{"formula": "As2Cd2Li8Se3", "sg": "R-3m", "xc": "r²SCAN+rVV10", "bulk modulus [GPa]": 41}
{"formula": "TaVC", "sg": "P3m1", "xc": "r2SCAN", "bulk modulus [GPa]": 250}
{"formula": "AsPtRhSi", "sg": "Pmn21", "xc": "r2SCAN", "bulk modulus [GPa]": 181}
{"formula": "As2Ba4Te", "sg": "I-42d", "xc": "r2SCAN", "bulk modulus [GPa]": 30}
{"formula": "CdGe15Ni16", "sg": "Pm", "xc": "r2SCAN", "bulk modulus [GPa]": 146}
{"formula": "Rb3SSe3V", "sg": "Pnma", "xc": "r²SCAN+rVV10", "bulk modulus [GPa]": 20}
{"formula": "CGe2PtTa3", "sg": "Fd-3m", "xc": "r2SCAN", "bulk modulus [GPa]": 227}
{"formula": "CeCoSi", "sg": "Pnma", "xc": "r2SCAN", "bulk modulus [GPa]": 98}
{"formula": "Ir2O7Sm2", "sg": "Fd-3m", "xc": "r2SCAN", "bulk modulus [GPa]": 207, "experiment": "bulk modulus 200.7 GPa (pyrochlore, powder, 300 K, high-pressure synchrotron XRD)"}
{"formula": "GaVO4", "sg": "Cmcm", "xc": "r²SCAN+U+rVV10", "bulk modulus [GPa]": 114}
{"formula": "Bi3O5Rb", "sg": "P21/c", "xc": "r2SCAN", "bulk modulus [GPa]": 21}
{"formula": "Ac2S7Si2", "sg": "P21/c", "xc": "r2SCAN", "bulk modulus [GPa]": 37}
{"formula": "Ga4MoTi3", "sg": "I4/mmm", "xc": "PBEsol", "bulk modulus [GPa]": 146}
{"formula": "Ni2Sc2Zr", "sg": "C2/m", "xc": "r2SCAN", "bulk modulus [GPa]": 90}
{"formula": "O4SbSc", "sg": "P21/c", "xc": "r²SCAN+rVV10", "bulk modulus [GPa]": 199}
{"formula": "ordered Mg0.25Cd0.5Zn0.25S", "sg": "I-4", "xc": "r²SCAN+rVV10", "bulk modulus [GPa]": 66}
{"formula": "RbGaS2", "sg": "C2/c", "xc": "r2SCAN", "bulk modulus [GPa]": 32}
{"formula": "CsCl-type LiPd", "xc": "r2SCAN", "bulk modulus [GPa]": 82}
{"formula": "Ga2Mg3Ru", "sg": "Immm", "xc": "r2SCAN", "bulk modulus [GPa]": 78}
{"formula": "GeOTh", "sg": "Cmcm", "xc": "r2SCAN", "bulk modulus [GPa]": 126}
{"formula": "Ba3InN", "sg": "Pm-3m", "xc": "r2SCAN", "bulk modulus [GPa]": 31}
{"formula": "Li2TeO4", "sg": "P4122", "xc": "r2SCAN", "bulk modulus [GPa]": 75}
{"formula": "As2SSe2", "sg": "Pnma", "xc": "r²SCAN+D4", "bulk modulus [GPa]": 22}
{"formula": "NaNi3O6", "sg": "C2/m", "xc": "r²SCAN+U+rVV10", "bulk modulus [GPa]": 79}